Computed values

Fe3N2 (R-3c), spins parallel; GGA-PBEsol; net magnetic moment 0.3 μB per atom
MnMoSe4 (C2/m), in the unit cell of CrMnSe4; SOGGA; net magnetic moment 0.5 μB per atom
FeCoNi (Pnma); r²SCAN; net magnetic moment 1.7 μB per atom [measured: Fe0.3333Co0.3333Ni0.3333 (alloy, Fm-3m): saturation moment per atom = 1.7 μB (5 K, SQUID magnetometry)]
MnBi2O6 (P-31m), on the lattice of MgBi2O6; r²SCAN+SOC; net magnetic moment 0.3 μB per atom